Calculated properties

| formula | space group | case | functional | result | measured |
|---|---|---|---|---|---|
| Co2Na7RbO6 | C2/m, no. 12 | - | r²SCAN | maximum local moment m_max 2.31 Bohr magnetons; μ_0M_s 0.00 T; E(lowest non-FM order) − E(FM) -13 meV per magnetic atom | - |
| EuAu | Pm-3m | - | GGA-PBE | average volume per atom 26.2 A^3/atom | - |
| NaSbSe2 | C2/c, no. 15 | - | GGA-PBE | ΔHf -0.65 eV/atom | - |
| TeClF5 | P-1, no. 2 | - | r²SCAN+D4 | ΔHf -1.93 eV/atom | - |
| Sr2NiIrO6 | Fm-3m | - | r²SCAN | ΔHf -1.93 eV/atom | - |
| BiNi | Ibam, no. 72 | - | r²SCAN+rVV10 | ΔHf 0.06 eV/atom | BiNi (P63/mmc): formation enthalpy = -7.8 kJ/mol |
| MoV2O8 | C2, no. 5 | ISPIN = 1 | r²SCAN | average volume per atom 12.5 A^3/atom | MoV2O8 (Cmm2): volume = 13.18 Å³/atom (diffraction) |
| TiLi2SiO5 | C2/c, no. 15 | - | r²SCAN | ΔHf -2.88 eV/atom | - |
| Sc2Ni3Si | P63/mmc | - | GGA-PBE | ΔHf -0.74 eV/atom | - |
| CoKS2 | R-3m, no. 166 | - | GGA-PBE | ΔHf -0.66 eV/atom | - |
| Be12Hf | I4/mmm, no. 139 | - | r²SCAN+rVV10 | density ρ 4.11 g/cm³; energy relative to competing phases 28 meV/atom; energy of cohesion 4.27 eV/atom; Fermi-level density of states 0.19 per eV per atom | - |
| Na2GeP2 | Ibam, no. 72 | - | DD-RSH-CAM with spin-orbit coupling | calculated band-gap energy 1.83 eV | - |
| AgMn2Te4 | Fd-3m | - | GGA-PBE | density ρ 6.26 g/cm³; energy relative to competing phases 15 meV/atom; energy of cohesion 3.02 eV/atom; Fermi-level density of states 0.44 per eV per atom | - |
| AgKCs2F6 double perovskite | - | - | GGA-PBE | average volume per atom 20.8 A^3/atom | volume = 19.31 Å³/atom (diffraction) |
| VAgF7 | P2_1/m, no. 11 | - | r²SCAN+U | total magnetic moment per atom 0.00 μB per atom | - |
| Fe2CoNa2O5 | Pc, no. 7 | - | r²SCAN | ΔHf -1.61 eV/atom | - |
| AgBr2 | C2/m, no. 12 | - | HSEsol | average volume per atom 26.9 A^3/atom | - |
| MnLi2F5 | P-1, no. 2 | - | r²SCAN+rVV10 | calculated band-gap energy 1.09 eV | - |
| B3Se4S | P2_1/c, no. 14 | - | HSE06 | calculated Eg^dir 2.62 eV | - |
| KAgPdCl6 | R3 | - | HSE06 | calculated band-gap energy 1.20 eV | - |
| MgSiF6 | R-3, no. 148 | - | HSE06 | calculated Eg^dir 10.42 eV | - |
| MnCuNaS2 | P2/m, no. 10 | - | r²SCAN | density ρ 3.62 g/cm³; energy relative to competing phases 58 meV/atom; energy of cohesion 3.73 eV/atom | - |
| BaPb(CO3)2 | Pm | - | r²SCAN+rVV10 | average volume per atom 13.6 A^3/atom | - |
| VCrN2 | P-6m2, no. 187 | - | GGA-PBE | average volume per atom 8.3 A^3/atom | - |
| ZrBr | P-6m2 | - | r²SCAN+rVV10 | density ρ 5.80 g/cm³; energy of cohesion 4.81 eV/atom; Fermi-level density of states 0.253 per eV per atom | - |
| Mg2AsN3 | Cmc21 | - | HSE06 | ΔHf -0.54 eV/atom | - |
| face-centered cubic Ti | - | - | optB86b-vdW | average volume per atom 16.9 A^3/atom | Ti (P63/mmc): volume = 17.66 Å³/atom (diffraction) |
| CoSrCs2O4 | P2_1/m, no. 11 | - | r²SCAN+U | maximum local moment m_max 2.96 Bohr magnetons; μ_0M_s 0.00 T; E(lowest non-FM order) − E(FM) -5 meV per magnetic atom | - |
| CdCuNaS2 | P3m1, no. 156 | - | r²SCAN | density ρ 4.36 g/cm³; energy relative to competing phases 10 meV/atom; energy of cohesion 3.19 eV/atom | - |
| Ti2BiNaO6 | P4mm, no. 99 | - | HSE06 | calculated band-gap energy 3.78 eV | Bi0.5Na0.5TiO3 (rhombohedral perovskite, R3c): band gap = 3.3 eV |
| HgTl2F4 | I4/mmm, no. 139 | - | HSE06 | total magnetic moment per atom 0.00 μB per atom | - |
| FeLiO2 | Pna2_1, no. 33 | - | r²SCAN | maximum local moment m_max 3.54 Bohr magnetons; μ_0M_s 0.00 T; E(lowest non-FM order) − E(FM) -374.4 meV per magnetic atom | FeLiO2 (tetragonal, I41/amd): ordered moment = 4.5 μB (for Fe, 77 K) |